Computed values

When HfB2 (P6/mmm) is measured, a = 3.142, c = 3.476 Å (hexagonal) and the density is 11.2 g/cm³ (hexagonal, theoretical density). According to PBEsol, hexagonal hafnium diboride has a lattice constant a of 3.127 Å, a lattice constant c of 3.447 Å, a density of 11.38 g/cm³ and a mean distance to the nearest neighbour of 2.036 Å. Experimentally, unstrained SnS2 (1T layered, P-3m1) has a = 3.65, c = 5.9 Å. Experimentally, unstrained SnS2 (hexagonal, P-3m1) has a density of 4.5 g/cm³. At the PBE+D3(BJ) level, 2H-tin disulfide (space group P-3m1, No. 164) (-0.5% biaxial strain in the (0001) plane) shows a lattice constant a of 3.650 Å, a lattice constant c of 5.823 Å, a density of 4.520 g/cm³, a mean distance to the nearest neighbour of 2.578 Å, a shortest distance from Sn to its first shell of neighbours of 2.578 Å and a longest distance from Sn to its first shell of neighbours of 2.578 Å. Measurements on unstrained PbTiO3 (P4mm) find a density of 7.9 g/cm³ (single crystal). Measurements on unstrained PbTiO3 (tetragonal perovskite, P4mm) find a = 3.902, c = 4.143 Å. At the PBEsol level, tetragonal PbTiO3 (space group P4mm) (-3% biaxial strain in the (001) plane) shows a lattice constant a of 3.746 Å, a density of 7.669 g/cm³, a mean distance to the nearest neighbour of 1.971 Å and a longest distance from O to its first shell of neighbours of 1.946 Å. Experimentally, CdS (F-43m) has a = 5.818 Å (β (cubic)) and a density of 4.82 g/cm³ (cubic). At the PBEsol level, zinc-blende CdS (space group F-43m) shows a lattice constant a of 5.835 Å, a density of 4.832 g/cm³, a mean distance to the nearest neighbour of 2.526 Å, a shortest distance from S to its first shell of neighbours of 2.526 Å and a longest distance from S to its first shell of neighbours of 2.526 Å. In experiments on BaTiO3 (R3m) at ambient pressure, a = 5.655, c = 6.955 Å (diffraction). In experiments on BaTiO3 (phase not stated) at ambient pressure, the density is 5.9 g/cm³ (described as isotropic). According to PBEsol, rhombohedral barium titanate (at 7.5 GPa) has a lattice constant a of 5.548 Å, a lattice constant c of 6.798 Å, a density of 6.409 g/cm³, a mean distance to the nearest neighbour of 2.084 Å, a longest distance from Ti to its first shell of neighbours of 2.007 Å and a change in volume of -4.792 %. At the PBEsol level, InB3N4 (space group P-43m) shows a lattice constant a of 3.994 Å, a density of 5.297 g/cm³, a mean distance to the nearest neighbour of 1.703 Å, a shortest distance from In to its first shell of neighbours of 1.962 Å and a longest distance from In to its first shell of neighbours of 1.962 Å. When unstrained PtCu (L1_1 (rhombohedral, ordered), R-3m) is measured, a = 2.7, c = 12.9 Å. When unstrained PtCu (hongshiite, R-3m) is measured, the density is 15.75 g/cm³. At the PBEsol level, L1₁-ordered PtCu (+1.5% uniaxial strain along [0001]) shows a lattice constant a of 2.694 Å, a lattice constant c of 12.88 Å, a density of 15.91 g/cm³, a mean distance to the nearest neighbour of 2.652 Å, a shortest distance from Cu to its first shell of neighbours of 2.652 Å and a longest distance from Cu to its first shell of neighbours of 2.694 Å. Experiment gives TiAl3 (I4/mmm) at ambient pressure a = 3.846, c = 8.607 Å and a density of 3.4 g/cm³. According to PBEsol, D022 titanium trialuminide (at 6 GPa) has a lattice constant a of 3.755 Å, a lattice constant c of 8.412 Å, a density of 3.606 g/cm³, a mean distance to the nearest neighbour of 2.656 Å, a shortest distance from Al to its first shell of neighbours of 2.656 Å and a longest distance from Al to its first shell of neighbours of 2.819 Å. Experimentally, NbH2 (Fm-3m) has a = 4.563 Å (fluorite type). According to PBEsol, fluorite-type niobium dihydride (space group Fm-3m, No. 225) has a lattice constant a of 4.518 Å, a density of 6.836 g/cm³, a mean distance to the nearest neighbour of 1.956 Å, a shortest distance from Nb to its first shell of neighbours of 1.956 Å and a longest distance from Nb to its first shell of neighbours of 1.956 Å. In the lab, unstrained CoAl (CsCl type, Pm-3m) shows a = 2.86 Å. In the lab, unstrained CoAl (B2, Pm-3m) shows a density of 6.14 g/cm³ (from lattice parameters). At the PBEsol level, B2 CoAl (space group Pm-3m) (+1.5% biaxial strain in the (111) plane) shows a lattice constant a of 2.845 Å, a density of 6.197 g/cm³, a mean distance to the nearest neighbour of 2.429 Å, a shortest distance from Co to its first shell of neighbours of 2.429 Å, a longest distance from Co to its first shell of neighbours of 2.475 Å and a strain normal to the (111) plane of -0.632 %. At the r2SCAN level, InGa2PAs2 (space group I-4m2) shows a lattice constant a of 4.045 Å, a lattice constant c of 17.34 Å, a density of 5.090 g/cm³ and a mean distance to the nearest neighbour of 2.457 Å. As measured, CuBr (F-43m) at ambient pressure has a density of 5.05 g/cm³. As measured, CuBr (cubic, F-43m) at ambient pressure has a = 5.68 Å. According to PBEsol, gamma-copper(I) bromide (at 1 GPa) has a lattice constant a of 5.557 Å, a density of 5.552 g/cm³, a mean distance to the nearest neighbour of 2.406 Å, a shortest distance from Cu to its first shell of neighbours of 2.406 Å, a longest distance from Cu to its first shell of neighbours of 2.406 Å and a change in volume of -1.689 %. Experimentally, InP (F-43m) has a = 5.87 Å (300 K) and a density of 4787 kg/m³ (cubic -43m). According to PBEsol, ZB indium phosphide has a lattice constant a of 5.881 Å, a density of 4.760 g/cm³, a mean distance to the nearest neighbour of 2.547 Å, a shortest distance from In to its first shell of neighbours of 2.547 Å and a longest distance from In to its first shell of neighbours of 2.547 Å. Measurements on unstrained CdTe (F-43m) find a density of 5.9 g/cm³ (298 K). Measurements on unstrained CdTe (zincblende, F-43m) find a = 6.482 Å (298 K). At the PBEsol level, zinc-blende CdTe (space group F-43m) (+1.5% biaxial strain in the (111) plane) shows a lattice constant a of 6.509 Å, a density of 5.784 g/cm³, a mean distance to the nearest neighbour of 2.807 Å, a shortest distance from Te to its first shell of neighbours of 2.807 Å, a longest distance from Te to its first shell of neighbours of 2.822 Å and a strain normal to the (111) plane of -1.216 %. Measurements on ZnS (F-43m) at ambient pressure find a = 5.41 Å (quoted from Landolt-Börnstein). Measurements on ZnS (cubic, F-43m) at ambient pressure find a density of 4.088 g/cm³ (single crystal, 298 K). According to PBEsol, zinc-blende ZnS (space group F-43m) (at 5 GPa) has a lattice constant a of 5.254 Å, a density of 4.463 g/cm³, a mean distance to the nearest neighbour of 2.275 Å, a shortest distance from S to its first shell of neighbours of 2.275 Å, a longest distance from S to its first shell of neighbours of 2.275 Å and a change in volume of -5.348 %. In experiments on LiZnAs (F-43m), a = 5.94 Å (C1) and the density is 4.58 g/cm³ (zincblende). According to r2SCAN, half-Heusler lithium zinc arsenide (space group F-43m, No. 216) has a lattice constant a of 5.907 Å, a density of 4.746 g/cm³ and a mean distance to the nearest neighbour of 2.558 Å. In the lab, CdSe (P63mc) shows a = 4.3, c = 7.002 Å (wurtzite) and a density of 5.6 g/cm³ (cadmoselite (β)). According to PBEsol, hexagonal cadmium selenide has a lattice constant a of 4.308 Å, a lattice constant c of 7.031 Å, a density of 5.625 g/cm³ and a mean distance to the nearest neighbour of 2.636 Å. At the PBEsol level, Sc2AlN3 (space group I4/mmm, No. 139) (+4.5% uniaxial strain along [001]) shows a lattice constant a of 3.064 Å, a lattice constant c of 13.54 Å, a density of 4.151 g/cm³, a mean distance to the nearest neighbour of 2.165 Å, a shortest distance from Sc to its first shell of neighbours of 2.167 Å and a longest distance from Sc to its first shell of neighbours of 2.421 Å. At the PBEsol level, NbRuPtAl (space group P4mm, No. 99) shows a lattice constant a of 2.898 Å, a lattice constant c of 6.994 Å, a density of 11.76 g/cm³ and a mean distance to the nearest neighbour of 2.611 Å. According to r2SCAN, RhAl3 (space group Pm-3m, No. 221) has a lattice constant a of 3.845 Å, a density of 5.371 g/cm³ and a mean distance to the nearest neighbour of 2.719 Å. Measurements on TaC (Fm-3m) at ambient pressure find a = 4.455 Å. Measurements on TaC (fcc, Fm-3m) at ambient pressure find a density of 14.5 g/cm³. According to PBEsol, rock-salt tantalum carbide (at 16 GPa) has a lattice constant a of 4.378 Å, a density of 15.28 g/cm³, a mean distance to the nearest neighbour of 2.189 Å, a shortest distance from C to its first shell of neighbours of 2.189 Å, a longest distance from C to its first shell of neighbours of 2.189 Å and a change in volume of -4.165 %. In the lab, Sb (A7 (Sb-I), R-3m) at ambient pressure shows a = 4.301 Å (4 K, X-ray diffraction). In the lab, Sb (α, R-3m) at ambient pressure shows a density of 6.684 g/cm³ (293 K). According to PBEsol, rhombohedral Sb (space group R-3m) (at 0.5 GPa) has a lattice constant a of 4.312 Å, a lattice constant c of 11.00 Å, a density of 6.846 g/cm³, a mean distance to the nearest neighbour of 2.921 Å, a shortest distance from Sb to its first shell of neighbours of 2.921 Å and a longest distance from Sb to its first shell of neighbours of 2.921 Å. Measurements on BN (zinc blende, F-43m) find a = 3.615 Å (high-pressure form). Measurements on unstrained BN (cubic, F-43m) find a density of 3.48 g/cm³ (theoretical full density). According to PBEsol, c-boron nitride (-2% biaxial strain in the (111) plane) has a lattice constant a of 3.563 Å, a density of 3.644 g/cm³, a mean distance to the nearest neighbour of 1.536 Å, a shortest distance from B to its first shell of neighbours of 1.536 Å, a longest distance from B to its first shell of neighbours of 1.564 Å and a strain normal to the (111) plane of 0.332 %. At the r2SCAN level, Si2CSn (space group Fmm2, No. 42) (-1% uniaxial strain along [001]) shows a lattice constant a of 3.683 Å, a lattice constant b of 8.979 Å, a lattice constant c of 8.979 Å, a density of 4.181 g/cm³, a mean distance to the nearest neighbour of 1.991 Å and a shortest distance from C to its first shell of neighbours of 1.916 Å. Measurements on unstrained KLiSe (P4/nmm) find a = 4.517, c = 7.241 Å (diffraction). According to PBEsol, KLiSe (space group P4/nmm, No. 129) (+0.75% biaxial strain in the (110) plane) has a lattice constant a of 4.466 Å, a lattice constant c of 7.241 Å, a density of 2.874 g/cm³, a mean distance to the nearest neighbour of 2.863 Å, a shortest distance from K to its first shell of neighbours of 3.311 Å and a longest distance from K to its first shell of neighbours of 3.380 Å. Experimentally, Ba (cI2, Im-3m) at ambient pressure has a = 5.025 Å. Experimentally, Ba (cubic, Im-3m) at ambient pressure has a density of 3.62 g/cm³. At the PBEsol level, barium (space group Im-3m, No. 229) (at 1.5 GPa) shows a lattice constant a of 4.667 Å, a density of 4.486 g/cm³, a mean distance to the nearest neighbour of 4.042 Å, a shortest distance from Ba to its first shell of neighbours of 4.042 Å, a longest distance from Ba to its first shell of neighbours of 4.042 Å and a change in volume of -12.62 %. In the lab, CaSi (Cmcm) shows a = 4.59, b = 10.795, c = 3.91 Å (diffraction, on the paper's own axes). In the lab, CaSi (orthorhombic, Cmcm) at ambient pressure shows a density of 2.32 g/cm³. At the PBEsol level, CrB-type calcium monosilicide (at 4 GPa) shows a lattice constant a of 4.367 Å, a lattice constant b of 10.43 Å, a lattice constant c of 3.798 Å, a density of 2.617 g/cm³, a mean distance to the nearest neighbour of 2.691 Å and a shortest distance from Ca to its first shell of neighbours of 2.986 Å. Experiment gives ScPd2Ga (Fm-3m) a = 6.331 Å (polycrystal, Guinier powder XRD). At the PBEsol level, L21 ScPd2Ga shows a lattice constant a of 6.296 Å, a density of 8.716 g/cm³ and a mean distance to the nearest neighbour of 2.726 Å. When LaRu3B2 (P6/mmm) is measured, a = 5.605, c = 3.006 Å (diffraction). According to PBEsol, LaRu3B2 (space group P6/mmm, No. 191) has a lattice constant a of 5.547 Å, a lattice constant c of 2.994 Å, a density of 9.653 g/cm³, a mean distance to the nearest neighbour of 2.326 Å and a mean distance from La to its 20 nearest neighbours of 3.151 Å. In experiments on Ag (Fm-3m), a = 4.086 Å (fcc, 298 K) and the density is 10.5 g/cm³ (bulk). At the PBEsol level, Ag (space group Fm-3m) shows a lattice constant a of 4.053 Å, a density of 10.77 g/cm³, a mean distance to the nearest neighbour of 2.866 Å and a shortest distance from Ag to another atom of 2.866 Å. Experiment gives unstrained NiAs (NiAs type, P63/mmc) a = 3.62, c = 5.04 Å. Experiment gives unstrained NiAs (nickeline, P63/mmc) a density of 7.78 g/cm³ (specific gravity). At the PBEsol level, nickeline (nickel arsenide) (+1% biaxial strain in the (0001) plane) shows a lattice constant a of 3.636 Å, a lattice constant c of 4.895 Å, a density of 7.917 g/cm³, a mean distance to the nearest neighbour of 2.430 Å, a shortest distance from Ni to its first shell of neighbours of 2.430 Å and a longest distance from Ni to its first shell of neighbours of 2.447 Å. According to r2SCAN, SiGe (space group R-3m, No. 166) has a lattice constant a of 3.923 Å, a lattice constant c of 19.23 Å, a density of 3.915 g/cm³ and a mean distance to the nearest neighbour of 2.393 Å.